Calculated properties

Li4Ba2SrCaBi4 [C2/m, #12] was studied in r²SCAN, where its volume equals 30.4 Å³/atom.
TiNb2Mn3 [P4/mmm, #123] was studied in MACE-MPA-0 (machine-learned potential), where its volume equals 14.1 Å³/atom.
ZrTi6Ge4 [R-3m, #166] was studied in GGA-PBEsol, where its volume equals 16.1 Å³/atom.
Within GGA-PBEsol, Cu3SbSe4 [I-42m] is found to have a volume of 22.2 Å³/atom. Measurements on Cu3SbSe4 (I-42m) find a volume of 22.59 Å³/atom (diffraction).
Within SG4, BeOsSi [I4mm, #107] is found to have a volume of 11.2 Å³/atom.
Within mBEEF, TbAg2Si2 [I4/mmm, #139] is found to have a volume of 18.3 Å³/atom. Experimentally, it has a volume of 18.29 Å³/atom (diffraction).
Within r²SCAN, BaAg2SiS2Te2 [C2, #5] is found to have a volume of 27.7 Å³/atom.
Within r²SCAN+SOC, HfPd2Ag [P4/mmm, #123] is found to have a volume of 16.8 Å³/atom.
Al5N3As2 [C2, #5] was studied in HSE, where its volume equals 14.2 Å³/atom.
KLaS2 [R-3m, #166] was studied in PET-MAD-S 1.6 (machine-learned potential), where its volume equals 29.0 Å³/atom. Measurements on it find a volume of 28.79 Å³/atom (300 K, diffraction).
FrAgSnCl4F2 [C2, #5] was studied in SOGGA, where its volume equals 28.9 Å³/atom.
Sr3Y2Pt4 [C2/m] was studied in PET-OMAD-S (machine-learned potential), where its volume equals 26.4 Å³/atom.